- tetragonal CuMnPt2Sn2Ti2 (P-4m2): MACE-MPA-0 (machine-learned potential) mean atomic volume 16.1 Å3/atom
- monoclinic Ca2GaPt2Sn3 (Cm), under 0.5 GPa pressure: DFT (r2SCAN) largest Ca–ligand distance in the first coordination shell 3.840 Å, volumetric change -0.751 %
- La4Ag2CdGa (R-3m): BEEF-vdW density of electronic states g(E) within roughly 0.2 eV on either side of the Fermi level 1.276 states/eV per atom
- tetragonal Ru2Sn2Sr (I4/mmm): DFT-LDA mean atomic volume 21.9 Å3/atom
- triclinic C6H14CuN4O12 (P-1): HSE06+D3(BJ) theoretical bandgap 4.26 eV
- tetragonal Au9Fe7 (I4/mmm): SevenNet-0 (machine-learned potential) (remark: not the ground state; without LO-TO splitting) top zone-centre optical mode 208 cm^-1
- Co2NiCu (P21/m): DFT (PBEsol) density of electronic states g(E) within roughly 0.2 eV on either side of the Fermi level 1.034 states/eV per atom, spin polarisation in the vicinity of the Fermi level -67.49 %, maximum spin magnetic moment on a single atom 1.654 Bohr magnetons
- cubic HfSTe (F-43m): hybrid DFT (HSE06) theoretical Eg (direct) 0.341 eV, GH 23.22 GPa, aggregate Young's modulus Y (VRH) 58.13 GPa, single-crystal elastic constant C11 63.76 GPa, single-crystal elastic constant C12 26.66 GPa, single-crystal elastic constant C44 26.98 GPa
- tetragonal BST50 (BaSrTi2O6) (P4/mmm), with the lattice vectors of BaSrZr2O6: DFT (PBEsol) (remark: doubtful) conduction-band effective mass 0.65 m_e
- ScNi2Pt2Au (Imm2): rev-vdW-DF2 density of electronic states g(E) within roughly 0.2 eV on either side of the Fermi level 0.816 states/eV per atom
- Gd3SnN (Pm-3m): hybrid DFT (HSE06) (remark: doubtful: it includes the strain energy of another functional's geometry) E_form -1.06 eV atom⁻¹
- HfNi2Ru4Zn (Amm2), -2.25% biaxial strain in the (001) plane: DFT (r2SCAN) mean atomic volume 13.4 Å3/atom
- orthorhombic AgCu3Ga4Pt8 (Immm), under 5 GPa pressure: DFT (PBEsol) mean atomic volume 13.8 Å3/atom
- monoclinic Ag2CaO4Sr (C2/m): SevenNet-0+D3(BJ) (machine-learned potential) GH 33.55 GPa, aggregate Young's modulus Y (VRH) 89.16 GPa, maximum zone-centre vibrational frequency of the computational cell 481.2 cm^-1, relative energy E_rel (reference: P-1 ordering) 18.25 meV per atom, Hill-averaged Poisson ratio 0.329, polycrystalline longitudinal elastic wave velocity vl 4.732 km s⁻¹
- triclinic C4H12I4N2 (P-1): r2SCAN+D3(BJ) mean atomic volume 14.4 Å3/atom [measured: volume 14.74 Å³/atom (295 K, diffraction)]
- triclinic C10H8Br2F2N2Pd (P-1): rVV10 (remark: without LO-TO splitting) top zone-centre optical mode 3136 cm^-1
- hexagonal AuCuIn2 (P-6m2): DFT-LDA density of electronic states g(E) within roughly 0.2 eV on either side of the Fermi level 0.395 states/eV per atom
- tetragonal CuHfNb2 (P4/mmm): hybrid DFT (HSE06) (remark: doubtful: it includes the strain energy of another functional's geometry) E_form 0.15 eV atom⁻¹
- monoclinic Ge5NbSiTi2 (C2), under 8 GPa pressure: DFT (r2SCAN) a-axis length 4.815 Å, b-axis lattice constant 8.318 Å, lattice parameter c 6.660 Å, calculated density 7.220 g/cc, average nearest-neighbor distance ⟨dNN⟩ 2.602 Å, min. Ge–1NN distance 2.580 Å
- trigonal Mg4Pb (P-3m1): MACE-MPA-0 (machine-learned potential) mean atomic volume 24.8 Å3/atom
- hexagonal Al3Ge2NiY3 (P-62m): DFT (PBEsol) reflectance at 589 nm 52.60 %, refractive index at 589 nm 4.187, absorption index k at 589 nm 2.904, refractive index at 193 nm 1.158, absorption index k at 193 nm 2.192
- tetragonal CuIn2MnPt2Ti2 (P-4m2), with the lattice vectors of Ti2MnPt2CuAl2: hybrid DFT (HSE06) theoretical bandgap 0.00 eV
- trigonal HfSn2Ti3 (P3m1): optB88-vdW (remark: doubtful: it includes the strain energy of another functional's geometry) E_form -0.29 eV atom⁻¹
- cubic CaF6Mo (Fm-3m): DFT (PBEsol) mean atomic volume 18.4 Å3/atom